compound & space group & system & functional & remark & result & lab value \\
\hline
MoKCs$_2$BrCl$_5$ & I4mm, no. 107 & - & BEEF-vdW & - & largest on-site spin moment 2.505 μB & - \\
Zr$_5$HfC$_6$ & P6/mmm, no. 191 & - & SevenNet-0 (machine-learned potential) & - & volume per atom 13 Å³/atom & - \\
CdNi$_3$ & I4/mmm, no. 139 & ISPIN = 1 & DFT (r2SCAN) & - & electronic DOS in a window of about ±0.4 eV centered on the Fermi energy 1.380 states/eV per atom & - \\
Ni$_{12}$Fe$_3$Mn & P4/mmm, no. 123 & - & DFT (PBEsol) & - & density 9.014 g/cm^3; nearest-neighbor distance averaged over all atoms 2.459 Å; lattice parameter a 3.495 Å; lattice constant c 13.97 Å; mean distance between the iron site and the 12 closest atoms 2.466 Å & - \\
TaV$_5$ & P$\bar{6}$2m, no. 189 & - & WC & doubtful: it includes the strain energy of another functional's geometry & ΔH$_f$ 0.3 eV per atom & - \\
Ga$_4$Cu$_2$S$_6$IBr & P1, no. 1 & under 3 GPa pressure & hybrid DFT (HSE06) & - & calculated band gap 2.4 eV & - \\
Sn$_3$Ta$_2$S$_{10}$ & P$\bar{3}$m1, no. 164 & - & r2SCAN+D3(BJ) & - & calculated band gap 0.0 eV & - \\
K$_2$SiAsP & Ima2, no. 46 & - & DFT (PBEsol) & - & hole effective mass (harmonic mean over directions) 0.839 m_e & - \\
Ta$_2$S$_5$ & C2/c, no. 15 & - & DFT (r2SCAN) & - & S-site bond distance averaged over the first neighbor shell 2.493 Å & - \\
CrGa$_2$TeO$_8$ & Cmmm, no. 65 & under biaxial strain of +2.4% in the (001) plane, other dimensions fixed & TM & - & largest on-site spin moment 1.995 μB; elastic strain energy 15.23 meV per atom; mean in-plane stress σ$_∥$ (positive = tensile) 9.579 GPa & - \\
MnSe & P-3m1 & - & hybrid DFT (HSE06) & - & magnetic moment per atom 0.0 Bohr magnetons per atom & - \\
SnMg$_2$O$_3$ & P2/m, no. 10 & - & WC & doubtful: the gap is so narrow that the bands may be crossed or inverted & calculated band gap 0.0 eV & - \\
Ag$_5$SbS$_4$ & C2/m, no. 12 & uniaxial strain ε = -2% along [100] & DFT (r2SCAN) & - & volume per atom 20 Å³/atom & unstrained Ag5SbS4 (Cmc21): volume 20.87 Å³/atom (diffraction) \\
FeCoPtNi & Pmmm & +1% uniaxial strain along [010] & DFT (PBEsol) & - & distance from iron to the furthest atom in its first coordination sphere 2.587 Å; average strain perpendicular to the loading direction -0.367 % & - \\
cubic double perovskite TaBiBa$_2$O$_6$ & - & - & HSE06@PBE & - & calculated smallest direct gap 3.789 eV & TaBiBa2O6 (R-3): band gap 3.2 eV (film, 40 nm, optical absorption) \\
GeSe2 & P41212 & - & r2SCAN-L & - & hole effective mass (harmonic mean over directions) 0.698 m_e & - \\
SnLa$_2$CaO$_6$ & R$\bar{3}$, no. 148 & - & DFT (r2SCAN) & - & electron band mass 0.65 m_e & - \\
Pd3In7 & Im-3m & -1.2% uniaxial strain along [001] & DFT (PBEsol) & doubtful & electronic DOS in a window of about ±0.4 eV centered on the Fermi energy 0.285 states/eV per atom & - \\
TaLa$_4$As$_2$Te & P2/m, no. 10 & - & HSE12 & - & calculated band gap 0.0 eV & - \\
BaSi$_2$ & P4$_3$32, no. 212 & under 4.5 GPa pressure & hybrid DFT (HSE06) & - & calculated band gap 0.3 eV & BaSi2 (orthorhombic BaSi2 type, Pnma) at ambient pressure: band gap 1.3 eV (300 K, indirect) \\
Rh$_2$V$_5$Ta & P$\bar{4}$m2, no. 115 & under biaxial strain of +2% in the (001) plane, other dimensions fixed & DFT (r2SCAN) & doubtful: the average over energy may be far from the value at the Fermi level itself, and can even change the other way & electronic DOS in a window of about ±0.2 eV centered on the Fermi energy 0.720 states/eV per atom & - \\
Ge$_{10}$Sn$_3$SiC$_2$ & Cm, no. 8 & uniaxial strain ε = +3.6% along [010] & GFN1-xTB (tight binding) & - & elastic strain energy 5.009 meV per atom; uniaxial stress (tension positive) 2.138 GPa & - \\
Sn$_4$AgAu$_2$ & R$\bar{3}$m, no. 166 & - & hybrid DFT (HSE06) & - & volume per atom 24 Å³/atom & - \\
C$_7$H$_{10}$O$_5$ & P1, no. 1 & - & hybrid DFT (HSE06) & - & calculated band gap 6.6 eV & - \\
Zr$_3$Se$_2$ & I4/mmm, no. 139 & under 4.5 GPa pressure & MS-PBEl & - & electronic DOS in a window of about ±0.2 eV centered on the Fermi energy 0.411 states/eV per atom & - \\
Fe$_7$CoB$_4$ & Amm2, no. 38 & under 6 GPa pressure & SevenNet-0 (machine-learned potential) & - & volume per atom 9 Å³/atom & - \\
Co$_2$Rh$_2$Y$_4$BC & I4/mmm, no. 139 & uniaxial strain ε = -0.5% along [001] & hybrid DFT (HSE06) & - & electronic DOS in a window of about ±0.2 eV centered on the Fermi energy 0.322 states/eV per atom; spin polarisation near the Fermi level 2.61 %; largest on-site spin moment 1.503 μB & - \\
ReMo$_2$SSe$_5$ & Cm, no. 8 & under 4 GPa pressure & r2SCAN+D3(BJ) & - & distance from selenium to the furthest atom in its first coordination sphere 2.526 Å; change in cell volume -6.578 % & - \\
In$_4$Rh$_6$TiHf & Amm2, no. 38 & biaxially strained by +2% in the (001) plane & EV93 & - & electronic DOS in a window of about ±0.4 eV centered on the Fermi energy 0.462 states/eV per atom & - \\
Ni$_4$Pd$_3$Fe & I4/mmm, no. 139 & - & hybrid DFT (HSE06) & - & electronic DOS in a window of about ±0.2 eV centered on the Fermi energy 0.292 states/eV per atom; spin polarisation near the Fermi level -14.50 %; largest on-site spin moment 3.575 μB & - \\
Lu3NiGa2Al3 & P-62m & - & PET-OMat-S (machine-learned potential) & - & ΔH$_f$ -0.7 eV per atom & - \\
Sc3Zr3MnSb2 & P-62m & at 1 GPa & DFT (PBEsol) & - & magnetic moment per atom 0.1 Bohr magnetons per atom & - \\